DFT results

formula, symmetry, system, measured, theory, remark, calculated band gap [eV]
Ba2ZrTiO6, P4/mmm, -0.8% biaxial strain in the (100) plane, "unstrained Ba2ZrTiO6 (alloy, Pm-3m): band gap 3.3 eV (diffuse reflectance)", r2SCAN, -, 2.70
ordered In0.75Al0.25N, C2/m, +2% uniaxial strain along [010], -, HSE06@PBE, -, 1.28
SiSbAsO7, P63, "+2.4% biaxial strain in the (11-20) plane, other dimensions held", -, HSE06@PBE, -, 3.58
SnZn3S2Se2, -, nanosheet, -, PBEsol, -, 0.60
Ba4FeNiO8, Pc, +2.25% biaxial strain in the (001) plane, -, PBE, doubtful: the gap is so narrow that the bands may be crossed or inverted, 0.07
Sr2In2O5, Ima2, on the lattice of Ba2In2O5, -, LDA, -, 0.79
CdGeNP, P3m1, -, -, PBE0, -, 1.79
half-Heusler lithium zinc phosphide, -, "+2% biaxial strain in the (001) plane, other dimensions held", unstrained LiZnP (F-43m): band gap 2.04 eV (optical measurement at room temperature), HSE06@PBE, -, 1.90
sphalerite-type cadmium selenide, -, -, "band gap 1.7 eV (sphalerite, 300 K, direct)", revPBE+D3(BJ), -, 0.70
CsBe2BO3F2, R32, -, optical gap 8.23 eV (UV absorption edge), HSE06@PBE, -, 7.65
ordered MoS1.5Te0.5, P3m1, +0.75% uniaxial strain along [0001], -, PBEsol, -, 0.32
Ag2Co2AlGaO6, Pmm2, no spin, -, PBEsol, -, 0.00
FeCoNi2B2, Fmm2, +2.4% uniaxial strain along [010], -, PBE, -, 0.00
W2SSe3, P3m1, "+1.5% uniaxial strain along [1-100], other dimensions held", -, HSE06, -, 1.29
Mg2ZnO3, P3m1, -1.6% biaxial strain in the (0001) plane, -, PBEsol+D3, -, 1.90
TiWO5, Pmn21, +0.8% biaxial strain in the (001) plane, -, PBE, -, 1.36